Computed values

DFT (PBEsol) predicts that Co7Mo3Ti3 (space group R3m, #160) (+0.75% biaxial strain parallel to (11-20)) has a DOS near E_F (about ±0.4 eV) of 1.374 states/eV per atom, a strain energy per atom of 1.972 meV per atom and a ⟨σ_∥⟩ (tension positive) of 3.321 GPa.
DFT (r2SCAN) gives trigonal yttrium oxide fluoride (relaxed from R-3m) an E − E(P4/nmm) of -16.88 meV per atom.
DFT (PBEsol) gives B4N3P (space group Cm) (+1.2% shear strain between [010] and [100]) an electron effective mass m* of 0.43 m_e.
DFT (PBE) gives NaO (disodium peroxide) (space group P-62m, #189) an electron effective mass m* of 0.74 m_e.
optB88-vdW gives NiCoFe2 (space group P4/mmm, #123) a magnetization M of 1.71 μB per atom.
DFT (PBEsol) gives CuPt-ordered AlGaAs2 a V/N of 23.3 Å^3/atom.
DFT (LDA) gives Ga4Hg11P4Cl16 (space group C2/m, #12) (+2% [001] uniaxial strain) a V/N of 27.4 Å^3/atom. As measured, unstrained Ga4Hg11P4Cl16 (C2/m) has a volume of 29.07 Å³/atom (293 K, diffraction).
MACE-MPA-0 (machine-learned potential) predicts that Ta2LiKSe6 (space group R3, #146) has a V/N of 25.4 Å^3/atom.
DFT (PBEsol) gives rock salt scandium monophosphide (space group Fm-3m, #225) (pressurized to 16 GPa) a calculated band gap of 0.00 eV. Experiment gives ScP (Fm-3m) at ambient pressure a band gap of 1.1 eV.
SevenNet-0+D3(BJ) (machine-learned potential) gives Sn3Cd3Mg2O8 (space group C2, #5) (remark: doubtful: it relaxed to a cell whose proportions differ from the given one's by over 8%) a V/N of 15.2 Å^3/atom.
DFT (r2SCAN) gives AlScLa2O6 (space group P-6m2, #187) (keeping the Y2ScAlO6 lattice) a calculated direct band gap of 3.873 eV.
TPSS predicts that AlZr2N (space group P63/mmc, #194) (+2.4% biaxial strain parallel to (0001)) has a DOS near E_F (about ±0.2 eV) of 0.392 states/eV per atom.
DFT (PBEsol) predicts that NbP (niobium monophosphide) (space group P-6m2, #187) has a ΔE_f of -1.09 eV atom⁻¹.
DFT (PBE) gives CoCu3 (space group Fm-3m, #225) (remark: not the ground state) a crystal density of 8.778 g cm⁻³, a mean NN distance of 2.484 Å, a lattice parameter along the a axis of 5.737 Å and a mean distance d_avg of the 8 nearest atoms from the Co site of 2.484 Å.
DFT (PBE) predicts that Si5Ge7N16 (space group P1, #1) has a V/N of 11.8 Å^3/atom.
DFT (PBE) gives TaTiSiGe (space group Pmmm, #47) (-2% biaxial strain parallel to (010)) a d_max from Si to its first coordination shell of 3.031 Å and a perpendicular strain ε_⊥ along the (010) normal of 1.368 %.
PBE+D3(BJ) predicts that ZrCl4 (zirconium chloride) (space group P2/c, #13) has a distance from chlorine to the closest atom in its first coordination shell of 2.325 Å and a d_max from Cl to its first coordination shell of 2.678 Å.
PET-MAD-S 1.6 (machine-learned potential) predicts that GaAlNP (space group R3m) has a ΔE_f of -0.34 eV atom⁻¹.
DFT (PBEsol) predicts that Al2CuNi (space group P4/mmm, #123) (remark: without LO-TO splitting) has an ω_max(Γ) of 357 cm⁻¹.
DFT (PBE) predicts that VCuKN2 (space group P-4m2, #115) (+2% [110] uniaxial strain) has a DOS near E_F (about ±0.2 eV) of 0.344 states/eV per atom, a spin polarization P close to the Fermi level of 73.04 % and a max. atomic spin moment m_s of 0.962 μ_B.
PET-OMat-S (machine-learned potential) gives SnGeS2 (space group Cm, #8) a ΔE_f of -0.31 eV atom⁻¹.
PET-OMat-S (machine-learned potential) gives Ni4Hg3Sn3 (space group P2/m) a V/N of 18.3 Å^3/atom.
DFT (r2SCAN) predicts that NbTi4N5 (space group I4/m, #87) (+3% biaxial strain in (001), no Poisson relaxation) has a mean NN distance of 2.141 Å, a distance from titanium to the closest atom in its first coordination shell of 2.141 Å and a d_max from Ti to its first coordination shell of 2.258 Å.
PET-OMat-S (machine-learned potential) gives Nb3TiCN3 (space group P4/mmm, #123) (+1% biaxial strain parallel to (001)) a strain energy per atom of 4.084 meV per atom and a ⟨σ_∥⟩ (tension positive) of 5.855 GPa.